LAK run on TiSi2-type RuAl2, -1.5% [010] uniaxial strain finished: calculated bandgap energy = 0.3 eV [experimental value: unstrained RuAl2 (Fddd): band gap 0.3 eV (polycrystal, 95% dense, Arrhenius fit of resistivity above 500 K)]
WC run on PdNi2Al [P4/mmm], -1% [001] uniaxial strain finished: calculated bandgap energy = 0.0 eV
mBEEF run on Ba2MgS3 [P-3m1], on the lattice of Sr2MgS3 finished: calculated bandgap energy = 2.4 eV
CAM-B3LYP run on MgPb2S3 [P3m1] finished: calculated bandgap energy = 4.0 eV
HSE06 hybrid DFT run on K4SiGeP4 [I222] finished: calculated bandgap energy = 1.9 eV
HSE06 hybrid DFT run on In3GaP3Sb [Pmm2] finished: calculated bandgap energy = 0.5 eV
HISS run on Rb2TeO3 [P321], +1.5% biaxial strain parallel to (0001), zero out-of-plane strain finished: calculated bandgap energy = 5.3 eV
r2SCAN meta-GGA run on Co2Ni [P-3m1] finished: calculated bandgap energy = 0.0 eV
HSEsol+SOC run on PtPdGeSi [Pmn2_1] finished: calculated bandgap energy = 0.0 eV
GW (G0W0@r2SCAN) run on MgZnSeS [Cc] finished: calculated bandgap energy = 3.9 eV
DSH run on BaSi4O9 [C2] finished: calculated bandgap energy = 8.3 eV
GGA-PBEsol run on SrZrAs2O8 [C2/m] finished: calculated bandgap energy = 3.4 eV
HSEsol run on Al3BSb4 [Amm2] finished: calculated bandgap energy = 0.4 eV
DD-PBE0 run on YTlSe2 [P6_3/mmc], biaxially strained by +2% in the (0001) plane finished: calculated bandgap energy = 1.9 eV
SOGGA run on RbAgPo [P4/nmm] (remark: doubtful: the gap is so narrow that the bands may be crossed or inverted) finished: calculated bandgap energy = 0.0 eV
TM run on Hf2PdAu [Fm-3m] finished: calculated bandgap energy = 0.0 eV
HSE06 hybrid DFT run on Ga4Al2BSb7 [R3m] finished: calculated bandgap energy = 0.0 eV
DD-r2SCANH run on KSnSeS2 [P1] finished: calculated bandgap energy = 2.8 eV
DFT-LDA run on Mg6S5Se [C2/m] finished: calculated bandgap energy = 2.3 eV
optB86b-vdW run on HfZrNbN3 [P-6m2] finished: calculated bandgap energy = 0.0 eV
PBEsol+D3(BJ) run on BaAgBiS3 [P21/m] finished: calculated bandgap energy = 1.0 eV
HSE06 hybrid DFT run on CaSrGe [F-43m] finished: calculated bandgap energy = 0.9 eV
r2SCAN meta-GGA run on TaVS5 [P-1] finished: calculated bandgap energy = 0.0 eV
LAK run on TiGe3O8 [C222] finished: calculated bandgap energy = 3.6 eV
r2SCAN+D3(BJ) run on TiSnS2Se2 [P-3m1], in the unit cell of TiPtS2Se2 (remark: doubtful: the gap is so narrow that the bands may be crossed or inverted) finished: calculated bandgap energy = 0.0 eV
optB86b-vdW run on HfTiAl6 [P-6m2] finished: calculated bandgap energy = 0.0 eV
GGA-PBEsol run on HfTaNi4Si4 [Cmmm], at 5 gigapascals finished: calculated bandgap energy = 0.0 eV
DFT-LDA run on Sr3Ga2SnPb [Imm2], in the unit cell of Sr3Ga2SnGe finished: calculated bandgap energy = 0.0 eV
DFT-LDA run on MgK2ZnH5F [I4mm] finished: calculated bandgap energy = 0.5 eV
r2SCAN meta-GGA run on CsSnGaF6 [P1], -3.6% uniaxial strain along [001] (remark: doubtful) finished: calculated bandgap energy = 4.9 eV
RS-DDH run on LaAlTa2O8 [Cmmm] finished: calculated bandgap energy = 4.6 eV
sX-LDA run on MoBr6 [R-3], at 2 gigapascals finished: calculated bandgap energy = 0.3 eV